Calculated properties

DFT-r2SCAN run on tetragonal YCu₄Zn₂ [No. 139], neutral Cu-site vacancy, pure-element reservoirs, 28-atom supercell finished: defect formation energy = 0.8 eV
DFT-r2SCAN run on tetragonal Zr₃RuZn₂ [No. 123] finished: electronic density of states near the Fermi level (within about 0.4 eV) = 0.478 states/eV per atom, modulus of rigidity (Hill average) = 55.44 GPa, Young's modulus (Voigt–Reuss–Hill average) = 146.3 GPa, C11 = 204.7 GPa, C12 = 105.2 GPa, C13 = 108.3 GPa
DFT-HSE06 run on monoclinic CoPd₂ [No. 12] (remark: doubtful: it includes the strain energy of another functional's geometry) finished: formation energy from the elements = -0.2 eV/atom
HSE06@PBE run on monoclinic Na₃BiO₄ [No. 13], (010)-oriented surface, 13.4 Å thick layer finished: computed band gap E_g = 2.5 eV; vs experimental value: bulk Na3BiO4 (monoclinic, P2/c): band gap 2.61 eV (powder)
DFT-r2SCAN run on PbHfO3 [C2/m], (110) surface, 3.7 Å film finished: surface energy γ = 0.5 J/m^2
v2-sregTM run on tetragonal Ti₂Ga₅ [No. 127], (100)-oriented surface, 13.6 Å thick layer finished: vacuum work function = 4.0 eV
DFT-r2SCAN run on BaCaGa2Si2 [P63/mmc], neutral Ga vacancy, 36-atom cell, from the pure elements finished: defect formation energy = 1.5 eV
HISS run on orthorhombic RuNiAl₁₂ [No. 38] finished: electronic density of states near the Fermi level (within about 0.4 eV) = 0.321 states/eV per atom
DFT-HSE06 run on rhombohedral Sr₄IrS₆ [No. 167] finished: computed band gap E_g = 0.0 eV
HSEsol+SOC run on NbSn2S6, Al substituting for Sn in a sheet, 1 in 8 finished: electronic density of states near the Fermi level (within about 0.4 eV) = 0.185 states/eV per atom
DFT-r2SCAN run on orthorhombic Fe₅Ga₃ [No. 65] finished: electronic density of states near the Fermi level (within about 0.4 eV) = 0.464 states/eV per atom, spin polarisation near the Fermi level = -33.35 %, largest local spin magnetic moment μ_spin = 2.777 μB
DFT-HSE06 run on wurtzite InAs [No. 186], In-site Cu, 1 out of 18 finished: computed largest spacing between adjacent energy levels near the Fermi level = 0.305 eV, computed energy of the lowest unoccupied state relative to the highest occupied state = 0.000 eV; vs experimental value: InAs (wurtzite, P63mc): band gap 0.48 eV (nanostructure, 10 K, polarized photocurrent spectroscopy)
GAM run on orthorhombic Ba₄Mg₄AsP₃O₂ [No. 38] finished: V/N = 24 A^3/atom
DFT-HSE06 run on chalcopyrite MgSiP₂ finished: computed largest spacing between adjacent energy levels near the Fermi level = 2.032 eV, computed energy of the lowest unoccupied state relative to the highest occupied state = 2.032 eV; vs experimental value: band gap 2.2 eV
DFT-PBEsol run on tetragonal Mg₃HfPd₄ [No. 123] finished: electronic density of states near the Fermi level (within about 0.4 eV) = 0.497 states/eV per atom
DD-RSH-CAM run on hexagonal W₂MoS₄Se₂ [No. 187] finished: computed largest spacing between adjacent energy levels near the Fermi level = 1.482 eV, computed energy of the lowest unoccupied state relative to the highest occupied state = 1.482 eV
DFT-PBEsol run on Nb4Ir5Zn [P4/mmm], (110) surface, 8.1 Å film finished: surface energy γ = 2.9 J/m^2
PET-OMat-S (machine-learned potential) run on orthorhombic Mg₇ZnSeTe₇ [No. 25] finished: bulk elastic modulus = 36 GPa
DFT-PBEsol run on monoclinic LaTeO₄F [No. 12], (010)-oriented surface, 7.6 Å thick layer finished: electron affinity (EA) = 4.4 eV
DFT-r2SCAN run on Pt3Si [C2/m], As substituting for Si, 1 in 8 finished: electronic density of states near the Fermi level (within about 0.4 eV) = 0.317 states/eV per atom
DFT-PBEsol run on trigonal Nb₂MoAl₃N₆ [No. 156], neutral H interstitial, 48-atom supercell (remark: doubtful: the cells may differ in a second way, such as a distortion that only some of them made, so their differences needn't come from the stated change) finished: electronic density of states near the Fermi level (within about 0.4 eV) = 0.454 states/eV per atom
r²SCAN+D3(BJ) run on Rh2O3(II)-type Al₂O₃, Al-site Pd, 1 out of 16 (remark: doubtful) finished: computed largest spacing between adjacent energy levels near the Fermi level = 2.903 eV; vs experimental value: undoped Al2O3 (phase not stated): band gap 9.0 eV (approximate)
DD-r²SCANH run on monoclinic HfGe₃Si₂N₈ [No. 12], neutral Ge antisite on the Si site, 28-atom supercell finished: computed largest spacing between adjacent energy levels near the Fermi level = 2.724 eV, computed energy of the lowest unoccupied state relative to the highest occupied state = 2.724 eV
DFT-PBEsol run on orthorhombic CsIn₃ [No. 22], neutral In-site vacancy (6-fold site), indium-rich, 24 atoms/cell (remark: doubtful: a label or description may not fit the structure that was computed) finished: defect formation energy = 0.7 eV